{"formula": "MoCo", "sg": "P4/mmm, No. 123", "case": "(101) surface plane, 8.5 Å thick", "xc": "PBEsol", "work function φ [eV]": 5.05}
{"formula": "TiSi", "sg": "Cmmm, No. 65", "case": "neutral antisite Si on the Ti sublattice, titanium-rich, 32 atoms/cell", "xc": "LDA", "remark": "doubtful: it includes the strain energy of another functional's geometry", "E_form [eV]": 2.49}
{"formula": "ordered HfSTe0.5Se0.5", "sg": "P3m1, No. 156", "case": "neutral S vacancy (site 2 of 4), calculated in a cell of 36 atoms", "xc": "PBE+D3(BJ)", "average outward displacement of the defect's nearest neighbors [Å]": 0.249, "maximum displacement of a host atom from its unrelaxed position [Å]": 0.254}
{"formula": "WSSe", "sg": "P-6m2, No. 187", "xc": "PBE+D3(BJ)", "cell length a [Å]": 3.214, "lattice constant c [Å]": 12.47, "crystal density [g cm⁻³]": 8.780, "average nearest-neighbour interatomic distance [Å]": 2.473, "average nearest-neighbor distance around W (CN = 6) [Å]": 2.473}
{"formula": "WSi2", "sg": "Immm, No. 71", "case": "In dopant on a Si site, doped at 1 in 18, biaxially strained by -0.5% in the (100) plane", "xc": "PBE", "remark": "doubtful: it includes the strain energy of another functional's geometry", "substitution energy E_sub [eV]": 2.75}
{"formula": "LiBeIrCu", "sg": "F-43m, No. 216", "case": "Ni dopant on an Ir site, 25% Ni substitution", "xc": "rSCAN", "remark": "doubtful", "density of states within about 0.4 eV of the Fermi energy [states/eV per atom]": 0.277}
{"formula": "Zr2TiSe6", "case": "two-dimensional crystal", "xc": "PBE", "electron affinity [eV]": 5.26}
{"formula": "w-BN", "case": "(10-10) surface plane, 11.0 Å thick", "xc": "HSEsol", "ionization potential (IP) [eV]": 7.30}
{"formula": "ordered Sn1.5Ge1.5N4", "sg": "P-6, No. 174", "case": "neutral interstitial H, 28-atom simulation cell, with respect to the elemental phases", "xc": "PBEsol", "remark": "doubtful: it includes the strain energy of another functional's geometry", "E_form [eV]": 2.16}
{"formula": "SnNbVS6", "sg": "Cm", "case": "neutral S vacancy (next to 2 Sn and 1 V), 27-atom cell", "xc": "LDA", "density of states within about 0.4 eV of the Fermi energy [states/eV per atom]": 0.495, "net spin magnetisation per cell [Bohr magnetons]": 0.001, "highest spin moment of any atom [Bohr magnetons]": 0.000}
{"formula": "3R-MoSe2", "sg": "R3m, No. 160", "case": "two-dimensional crystal, 4 ML", "xc": "r2SCAN+rVV10", "remark": "doubtful", "ionization potential (IP) [eV]": 4.98}
{"formula": "WGeSi", "sg": "Cm", "case": "Ga substituting for Ge (site 2 of 5), 1 in 15", "xc": "r2SCAN", "density of states within about 0.4 eV of the Fermi energy [states/eV per atom]": 0.168}
{"formula": "ordered Hf0.5Zr0.25Ti0.25Si2", "sg": "Pm, No. 6", "case": "neutral antisite Ti on the Hf sublattice (site 2 of 2), calculated in a cell of 24 atoms", "xc": "PBEsol", "density of states within about 0.4 eV of the Fermi energy [states/eV per atom]": 0.256}
{"formula": "FeCo4", "sg": "C2/m, No. 12", "case": "(100) surface plane, 3.6 Å thick", "xc": "PBE", "density of states within about 0.2 eV of the Fermi energy [states/eV per atom]": 1.107, "spin polarisation near the Fermi level [%]": -70.64, "highest spin moment of any atom [Bohr magnetons]": 2.736}
{"formula": "antifluorite Na2Se", "measured": "volume = 26.31 Å³/atom (diffraction)", "xc": "r2SCAN", "V/N [Å^3/atom]": 25.9}
{"formula": "Zr2NbC2N", "sg": "P-3m1, No. 164", "xc": "PBEsol", "E_f [eV/atom]": -1.21}